Computed values

Formula	Symmetry	System	Theory	Remark	Result	experimental value
GaAlPSb	#160	(0001)-plane biaxial strain: -2.25%, cell clamped out of plane	PBEsol	-	mean distance to the nearest neighbour 2.415 Å; shortest distance from Ga to its first shell of neighbours 2.417 Å; longest distance from Ga to its first shell of neighbours 2.609 Å	-
Li2TaNbS6	#146	-	HSE06@PBE	-	calculated smallest direct gap 1.826 eV	-
LiH	Fm-3m	-1% biaxial strain in the (001) plane	HSE06@PBE	-	calculated band gap 3.8 eV	-
SnGeSi2O8	#44	under biaxial strain of +2.4% in the (100) plane	AM05	-	calculated smallest direct gap 1.883 eV	-
Nb2Si3C5	#160	-	PET-OMat-S (machine-learned potential)	-	formation energy 0.0 eV/atom	-
TiSiC2	#160	-	PET-OMat-S+D3(BJ) (machine-learned potential)	-	bulk modulus 181 GPa	-
HfTiN2	#187	-	SevenNet-0 (machine-learned potential)	-	lowest optical phonon at the zone centre (negative if imaginary) 162.6 cm⁻¹	-
Sr2OCl2	#65	-	r2SCAN	doubtful	hole mass (harmonic mean over directions) 2.252 m_e	-
Ag4Cu3Al	#25	-	revPBE	-	density of states within about 0.2 eV of the Fermi level 0.290 states/eV per atom	-
TiWO5	#6	-	r²SCANh	-	calculated smallest direct gap 2.579 eV	-
hexagonal Mn5Si3	#193	-	PBE	-	volume 12 Å³/atom	volume = 12.44 Å³/atom (diffraction)
Cd2SSe	R-3m	-	LDA (VWN)	-	density of states within about 0.2 eV of the Fermi level 0.158 states/eV per atom; mean Fermi velocity 3.620 10⁵ m/s	-
WSn3Te8	P-6m2	-	rVV10	-	formation energy 0.1 eV/atom	-
Sc2Br3I3	#174	-	PBE	-	volume 48 Å³/atom	-
PbO	-	sheet, +1.2% uniaxial strain in its plane, at right angles to a shortest lattice vector	r2SCAN	-	transverse strain in the plane -0.305 %	-
AgCu7O4	P2/m	-	PBEsol	-	formation energy -0.4 eV/atom	-
VSnSe4	-	sheet	PW91	-	density of states within about 0.2 eV of the Fermi level 0.370 states/eV per atom	-
CoPd3SiGe3	#6	-	AM05	-	formation energy -0.5 eV/atom	-
HfZrS4	#164	-0.8% axial strain in the [1-100] direction	GLLB-SC	-	hole mass (harmonic mean over directions) 0.715 m_e	-
wurtzite CdTe	#186	-	PBEsol	without LO-TO splitting	highest zone-center phonon frequency 145 cm-1	CdTe (F-43m): highest zone-centre phonon = 141 cm⁻¹ (Raman scattering)
MgCdTe2	#31	-	vdW-DF	-	calculated smallest direct gap 1.508 eV	-
In2AlGaO6	#8	-	PBE	-	lattice constant a 12.72 Å; lattice constant b 3.223 Å; lattice constant c 6.078 Å; density 5.732 g/cm³; mean distance to the nearest neighbour 1.942 Å; β of the conventional cell 100.9 °	-
GeSi2N4	#74	under biaxial strain of -0.8% in the (001) plane	PBE	-	longest distance from N to its first shell of neighbours 2.000 Å; strain normal to the (001) plane 0.586 %	-
SnSiO4	#216	-	PW91	doubtful: it includes the strain energy of another functional's geometry	formation energy -2.0 eV/atom	-
Pb2ZrTiO6	#123	-	mBJ	-	calculated band gap 3.0 eV	-
NaCl-type YAs	-	-	PBE	-	formation energy -1.6 eV/atom	formation enthalpy = -77.4 kcal/mol (NaCl structure)
Ag2Al3	#164	-	PBE	-	volume 18 Å³/atom	-
Nb8AsP7	C2	+1% uniaxial strain along [100]	MACE-MPA-0 (machine-learned potential)	-	energy relative to the unstrained cell 1.612 meV/atom; uniaxial stress, positive in tension 3.249 GPa	-
CoPt2Ni2	Imm2	-	PET-OMat-S (machine-learned potential)	-	volume 13 Å³/atom	-
CdSiAsCl	#156	-	r²SCAN+rVV10	-	calculated band gap 0.0 eV	-
NiAgCu2	#99	-	PBEsol	-	mean Fermi velocity 4.872 10⁵ m/s	-
Cu2CdWO4	I4mm	at 16 GPa	PBEsol	doubtful	mean distance to the nearest neighbour 1.981 Å	-